- rhombohedral In1 N7 Sc4 Y2 in R-3m, No. 166, under 4.5 GPa pressure: r²SCAN average volume per atom 12.3 Å³ per atom
- rhombohedral Cs1 I3 in R-3m, No. 166: r²SCAN E_f -1.06 eV per atom [measured: Cs1 I3 (orthorhombic, Pnma): formation enthalpy -361 kJ/mol]
- Hg3Mg5S7Se in P3m1, -2% biaxial strain in the (0001) plane: r²SCAN electron band mass 0.21 m0
- tetragonal Pb3 Se2 Sn1 Te2 in P4/mmm, No. 123, uniaxially strained by +0.75% along [110]: r²SCAN average Poisson strain -0.051 %
- triclinic ordered GeS0.5Se1.5 in P-1, No. 2: rev-vdW-DF2 E_f -0.16 eV per atom
- orthorhombic Al1 As1 Ga1 N1 in Pmm2, No. 25, Pmm2 configuration, 44% heteroatomic pairs: PET-OMAD-S (machine-learned potential) E_f -0.39 eV per atom
- orthorhombic Ir1 O8 Sb1 Tl2 in Cmmm, No. 65: HSE06 largest local spin magnetic moment μ_spin 1.197 μB
- orthorhombic O5 P2 Pb2 in Immm, No. 71: SevenNet-l3i5 (machine-learned potential) E_f -1.07 eV per atom
- monoclinic C4H12CuN2O4 in P2_1/c, No. 14, under 1 GPa pressure: HSE06+D3 largest local spin magnetic moment μ_spin 0.691 μB
- orthorhombic C1 Ge2 Si2 in Imm2, No. 44, under 8 GPa pressure: GFN1-xTB (tight binding) average volume per atom 17.2 Å³ per atom
- CsAgAu2Se2 in C2/m, -0.8% biaxial strain in the (001) plane: r²SCAN hole effective mass (harmonic mean over directions) 0.485 m0, energy difference ΔE with respect to the unstrained lattice 0.199 meV per atom, mean in-plane stress σ_∥ (positive = tensile) -0.132 GPa
- trigonal Br6 In2 Zr1 in P-31m, No. 162, under 3 GPa pressure: HSE06 theoretical E_g^dir 1.583 eV
- monoclinic Cr5 Cs1 Se8 in C2/m, No. 12, under 2 GPa pressure: HSE06 largest local spin magnetic moment μ_spin 3.190 μB
- orthorhombic O5 Ta2 in Pnma, No. 62, lattice fixed to that of V2O5: LC-ωPBE theoretical band gap E_g 10.34 eV [measured: unstrained O5 Ta2 (phase not stated): band gap 3.9 eV]
- scheelite HfGeO4, -1.2% equibiaxial strain in (110): PBEsol theoretical E_g^dir 4.315 eV
- trigonal Mo2 Se8 V1 W1 in P3m1, No. 156: HSE06+D3(BJ) magnetization M 0.08 Bohr magnetons per atom
- hexagonal Se1 V1 in P6_3/mmc, No. 194, uniaxially strained by +2.4% along [1-100]: PBEsol (remark: not the ground state) average volume per atom 16.8 Å³ per atom [measured: unstrained Se1 V1 (P63/mmc): volume 16.59 Å³/atom (diffraction)]
- tetragonal C1 O1 Rb1 in I4/mmm, No. 139: LDA E_f -0.99 eV per atom
- trigonal Cd2 Mg1 S1 Se2 in P-3m1, No. 164: PET-MAD-S 1.6 (machine-learned potential) average volume per atom 21.2 Å³ per atom
- rhombohedral Ge6 Sn1 Te8 in R-3, No. 148, +2.25% [11-20]/[0001] shear strain: r²SCAN+rVV10 (remark: doubtful: the gap is so narrow that the bands may be crossed or inverted) theoretical band gap E_g 0.02 eV
- rhombohedral In1 La1 Se1 Te1 in R3m, No. 160: TPSS average volume per atom 34.5 Å³ per atom
- rhombohedral Ag1 Cl3 K1 in R-3c, No. 167, +0.8% equibiaxial strain in (0001): r²SCAN theoretical band gap E_g 0.00 eV
- monoclinic Al1 V5 in C2/m, No. 12: HSE06 average volume per atom 13.5 Å³ per atom
- monoclinic B1 F2 in P2_1/c, No. 14, under 1 GPa pressure: HSE06+D3 theoretical band gap E_g 6.80 eV
- rhombohedral Cr1 P2 Se6 in R3, No. 146, +1.5% equibiaxial strain in (0001): GAM electronic DOS in a window of about ±0.2 eV centered on the Fermi energy 0.536 states/eV per atom, spin polarisation near the Fermi level 87.67 %, largest local spin magnetic moment μ_spin 3.079 μB
- tetragonal Cs4 Li1 O2 Rb1 Se1 in P4/mmm, No. 123: HSEsol theoretical E_g^dir 1.899 eV
- K3BP2 in C2/c: LDA hole effective mass (harmonic mean over directions) 1.069 m0
- rhombohedral Nb3 Se8 Zr1 in R-3m, No. 166: GFN1-xTB (tight binding) (remark: doubtful: it relaxed to a cell whose proportions differ from the given one's by over 8%) electronic DOS in a window of about ±0.4 eV centered on the Fermi energy 1.067 states/eV per atom
- monoclinic C1 Ge2 Mo1 W1 Y2 in Cm, No. 8, uniaxially strained by +3% along [001]: PBEsol average volume per atom 17.9 Å³ per atom
- Ni3Ge in P63/mmc: HSE06 electronic DOS in a window of about ±0.2 eV centered on the Fermi energy 0.308 states/eV per atom
- tetragonal Cs1 La1 O6 Pb2 in P4/mmm, No. 123: LDA electronic DOS in a window of about ±0.2 eV centered on the Fermi energy 0.248 states/eV per atom
- tetragonal Al2 O1 in I4_1/amd, No. 141: r²SCAN+rVV10 electronic DOS in a window of about ±0.2 eV centered on the Fermi energy 0.043 states/eV per atom